t-zirconium oxide (100) surface, 7.2 Å film by HSE03 (remark: doubtful: the cells may differ in a second way, such as a distortion that only some of them made, so their differences needn't come from the stated change) => ionization energy 6.90 eV
tetragonal PbTiO3 in P4mm, Bi substituting for Ti, 25% Bi by GGA-PBE => calculated widest gap near the Fermi level 1.700 eV, calculated gap between filled and empty levels 0.156 eV
copper silver bromide CuAgBr$_{2}$ in P-4m2, No. 115 by AM05 => bulk modulus 38 GPa
AgIO3 in P63 by GGA-PBE => elastic constant C33 28.48 GPa, elastic constant C44 0.33 GPa, highest zone-centre vibration of the computed cell 715.5 cm⁻¹, Poisson's ratio (Hill average) 0.463
ordered GaAs$_{0.5}$Sb$_{0.5}$ (11-20) surface in P3m1, No. 156, 8.4 Å film by GGA-PBE => ionization energy 4.93 eV
monoclinic cobalt diantimonide (001) surface in P2$_{1}$/c, No. 14, 11.5 Å film by LDA (remark: doubtful) => density of states within about 0.2 eV of the Fermi level 0.630 states/eV per atom
magnesium cadmium zinc oxide MgCdZnO$_{3}$ in Imm2, No. 44, neutral point defect H$_{i}$, 30-atom cell by GGA-PBEsol => largest shift of a host atom 0.323 Å
LaTaO4 in Cmc21 by SevenNet-0 (machine-learned potential) => volume 14.1 Å³/atom; vs experimental value: volume 13.61 Å³/atom (diffraction)
cadmium zinc mercury selenide Cd$_{4}$Zn$_{3}$HgSe$_{8}$ in Cm, No. 8 by Stillinger-Weber (force field) => shear modulus (Hill average) 28.68 GPa, Young's modulus (Hill average) 73.91 GPa, highest zone-centre vibration of the computed cell 313.6 cm⁻¹, energy of mixing from CdHgSe2 and CdZnSe2 in the Pmn21 structure 3.088 meV/atom
FeCoNi in I4mm, (110) surface, 8.7 Å film by SevenNet-0 (machine-learned potential) => surface energy 1.85 J/m2
BiSb$_{7}$Te$_{12}$ in R3m, No. 160 by LDA => energy of mixing from Bi2Te3 and Sb2Te3 in the R-3m structure 0.974 meV/atom
Al$_{7}$BSb$_{4}$As$_{4}$ in Pm, No. 6 by MACE-MPA-0 (machine-learned potential) => volume 25.3 Å³/atom
TlBiSeTe in R3m, No. 160 by GGA-PBEsol => lattice constant a 4.366 Å, lattice constant c 22.97 Å
ordered Zn$_{0.5}$Cd$_{0.5}$Te in Pmc2$_{1}$, No. 26 by GGA-PBEsol => volume 30.9 Å³/atom
Ir (iridium), neutral point defect N$_{i}$, 27-atom cell, from the pure elements by GGA-PBEsol (remark: doubtful) => defect formation energy 3.52 eV
ZrCo6Si6 in P6/mmm by PET-OMat-S (machine-learned potential) => energy of formation -0.60 eV/atom
HfSiC2 in R3m by GGA-PBEsol => lattice constant a 3.287 Å, lattice constant c 16.72 Å, density 7.345 g/cm³, mean distance to the nearest neighbour 1.967 Å, shortest distance between two atoms 1.893 Å
yttrium scandium fluoride YScF$_{6}$ in Fm-3m, No. 225, point defect Ti$_{Y}$, 1 in 4 by mBJ => calculated widest gap near the Fermi level 3.945 eV, calculated gap between filled and empty levels 2.759 eV
Ti$_{2}$Cu intermetallic in I4/mmm, No. 139, (100) surface plane, 5.8 Å film by r²SCAN => surface energy 2.23 J/m2
Ga$_{3}$P$_{2}$Sb in P3m1, No. 156 by GGA-PBE => density of states within about 0.4 eV of the Fermi level 0.055 states/eV per atom
yttrium scandium aluminum nitride Y$_{2}$ScAlN$_{4}$ in Cm, No. 8 by GGA-PBE => calculated band gap 0.63 eV
CaSnSiO$_{5}$ in C2/c, No. 15, point defect Nb$_{Si}$, 1 in 4 by GGA-PBEsol => substitution energy 2.43 eV
Fe$_{4}$Co$_{3}$Pd intermetallic in Im-3m, No. 229 by r²SCAN => density of states within about 0.4 eV of the Fermi level 0.643 states/eV per atom, spin polarisation near the Fermi level -57.83 %, largest spin moment on one atom 3.106 μB
ordered Ta$_{0.5}$Nb$_{0.5}$N in Imm2, No. 44 by MACE-MPA-0 (machine-learned potential) => bulk modulus 407 GPa